{"compound": "rutile-type chromium dioxide", "measured": "formation enthalpy = -598 kJ/mol (298 K)", "method": "vdW-DF2", "ΔE_f [eV per atom]": -2.2}
{"compound": "AlB2-type hafnium diboride", "space_group": "P6/mmm, No. 191", "measured": "a = 3.14, c = 3.47 Å (C32)", "method": "r²SCAN", "cell length a [angstrom]": 3.136, "unit cell dimension c [angstrom]": 3.479}
{"compound": "α-bismuth oxide", "measured": "volume = 16.47 Å³/atom (diffraction)", "method": "GGA-PBE", "mean atomic volume [Å^3/atom]": 17}
{"compound": "KInTe2O6", "space_group": "Pnma, No. 62", "method": "vdW-DF3-opt2", "theoretical energy band gap [eV]": 2.7}
{"compound": "W5B21", "space_group": "P6_3/m, No. 176", "method": "vdW-DF3-opt2", "mean atomic volume [Å^3/atom]": 9}
{"compound": "LiNO3", "space_group": "R-3c", "measured": "a = 4.692, c = 15.215 Å (single crystal, single-crystal X-ray diffraction)", "method": "BEEF-vdW", "cell length a [angstrom]": 4.779, "unit cell dimension c [angstrom]": 15.671}
{"compound": "Au2Zr", "space_group": "I4/mmm, No. 139", "method": "HSEsol", "m_spin(Zr) [μB]": 0.20}
{"compound": "EuWO4", "space_group": "I41/a", "method": "r²SCAN0", "theoretical energy band gap [eV]": 3.1}
{"compound": "Ti5Ge3", "space_group": "P6_3/mcm, No. 193", "measured": "a = 7.537, c = 5.223 Å (Mn5Si3 type, X-ray diffraction)", "method": "HSE06+D3", "cell length a [angstrom]": 7.394, "unit cell dimension c [angstrom]": 5.069}
{"compound": "cohenite (iron carbide)", "measured": "a = 5.084, b = 6.743, c = 4.514 Å (140 K, diffraction, on the paper's own axes)", "method": "revPBE+D3", "cell length a [angstrom]": 4.983, "b-axis lattice constant [angstrom]": 6.651, "unit cell dimension c [angstrom]": 4.421}
{"compound": "hexagonal rhenium diboride", "method": "r²SCAN", "atomisation energy per atom [eV per atom]": 7.10}
{"compound": "KNbO3", "space_group": "Pm-3m", "measured": "C44 = 90 GPa (cubic, high-temperature cubic phase)", "method": "HSE", "elastic constant C33 [GPa]": 436, "elastic constant C44 [GPa]": 106, "elastic constant C66 [GPa]": 106}
{"compound": "Na2Be4B4O11", "space_group": "P1, No. 1", "method": "r²SCAN", "theoretical energy band gap [eV]": 5.7}
{"compound": "samarium aluminate perovskite", "measured": "a = 5.29, b = 7.474, c = 5.291 Å (diffraction, on the paper's own axes)", "method": "GGA-PBE", "cell length a [angstrom]": 5.360, "b-axis lattice constant [angstrom]": 7.542, "unit cell dimension c [angstrom]": 5.319}
{"compound": "Ga3Pr3Ge2O10S3", "space_group": "P-62c, No. 190", "method": "PBE0", "cell length a [angstrom]": 10.110, "unit cell dimension c [angstrom]": 7.413}
{"compound": "brannerite-type magnesium metavanadate", "measured": "volume = 11.28 Å³/atom (diffraction)", "method": "revTPSS", "mean atomic volume [Å^3/atom]": 11}
{"compound": "wurtzite cadmium selenide", "measured": "bulk modulus = 53.4 GPa", "method": "PBE+D3", "K_0 [GPa]": 50}
{"compound": "calcium tungstate (CaWO4)", "space_group": "I4_1/a, No. 88", "measured": "electronic permittivity = 3.65 (scheelite, in the basal plane)", "method": "HSE", "clamped-ion dielectric permittivity ε(∞)": 3.39}
{"compound": "Ca2AlTaO6", "space_group": "P21/c", "method": "r²SCAN", "remark": "of the electrons alone, at long wavelengths", "birefringence Δn": 0.0140}
{"compound": "clausthalite (lead selenide)", "measured": "a = 6.14 Å (cubic)", "method": "GGA-PBE", "cell length a [angstrom]": 6.217}
{"compound": "tungsten tetrachloride (WCl4)", "space_group": "C2/m, No. 12", "measured": "a = 11.782, b = 6.475, c = 8.062 Å (single crystal, single-crystal X-ray diffraction, on the paper's own axes)", "method": "r²SCAN-L", "cell length a [angstrom]": 12.123, "b-axis lattice constant [angstrom]": 6.461, "unit cell dimension c [angstrom]": 8.261, "β [degrees]": 130.90}
{"compound": "PbTl4Te3", "space_group": "I4/mcm, No. 140", "method": "revTPSS", "ΔE_f [eV per atom]": -0.3}
{"compound": "uranium nitride (UN)", "space_group": "Fm-3m, No. 225", "measured": "formation enthalpy = -68.5 kcal/mol (rock-salt (B1), 298 K)", "method": "LDA", "ΔE_f [eV per atom]": -1.5}
{"compound": "pyrite-type RhSe2", "space_group": "Pa-3", "method": "optB88-vdW", "net magnetization [Bohr magnetons per atom]": 0.0}